Calculated properties

tetragonal SiS₂ (I4̄2d, No. 122), +1.6% biaxial strain in the (110) plane by PBEsol+D3(BJ) => computed smallest direct gap 3.185 eV
Ta3Mo2Co (P4/mmm) by HSE06 => computed band gap E_g 0.0 eV
Cd₂Zn₂SeTe₃ (C2, No. 5) by HSE06 => mean distance between the selenium site and the 4 closest atoms 2.591 Å
ZnCd₄Se₅ (I4̄m2, No. 119) by B1WC => computed smallest direct gap 1.456 eV
Sc₃Se₂S (Immm, No. 71), +1% uniaxial strain along [001] by r²SCAN => longest center-to-vertex distance in the Se coordination polyhedron 2.853 Å, avg. transverse strain ε_T -0.295 %
In₂AlCo₆Sc₃ (C2/m, No. 12) by PET-OMat-S (machine-learned potential) => lowest optical phonon frequency at Γ (imaginary shown as negative) 92.36 cm⁻¹
In₂K (Imma, No. 74) by HSE06 => Debye temperature Θ_D from the average sound velocity 162.2 K
Ti₃Te₄S₂ (P1, No. 1) by rVV10 => mass per unit volume 5.138 g/cm3, avg. NN distance r_NN 2.599 Å, cell parameter a 6.301 Å, cell length b 6.319 Å, lattice constant c 6.845 Å, avg. distance from Te to its 3 NNs 2.836 Å
PdKCsI₂Cl₂ (P2/m, No. 10) by WC (remark: doubtful: it includes the strain energy of another functional's geometry) => formation enthalpy -1.3 eV/atom
Al5P2As2Sb (R3m) by PBEsol => computed smallest direct gap 0.721 eV
SnSrO₃ (R3̄c, No. 167) by r²SCAN => cell volume per atom 13 Å3/atom; vs lab value: SnSrO3 (Pnma): volume = 13.07 Å³/atom (diffraction)
SnCu₂Mg₃ (P4/mmm, No. 123) by HSE06 => density of electronic states g(E) within roughly 0.2 eV on either side of the Fermi level 0.307 states/eV per atom
IrZr₅ (Cmmm, No. 65) by r²SCAN => lowest optical phonon frequency at Γ (imaginary shown as negative) 47.36 cm⁻¹
Sr2SeH2 (P-3m1) by BEEF-vdW => lowest optical phonon frequency at Γ (imaginary shown as negative) 90.42 cm⁻¹
CuPdZr₂ (P4/mmm, No. 123) by r2SCAN+rVV10 => computed band gap E_g 0.0 eV
AlTa₄Ge (I422, No. 97) by PBEsol => cell volume per atom 17 Å3/atom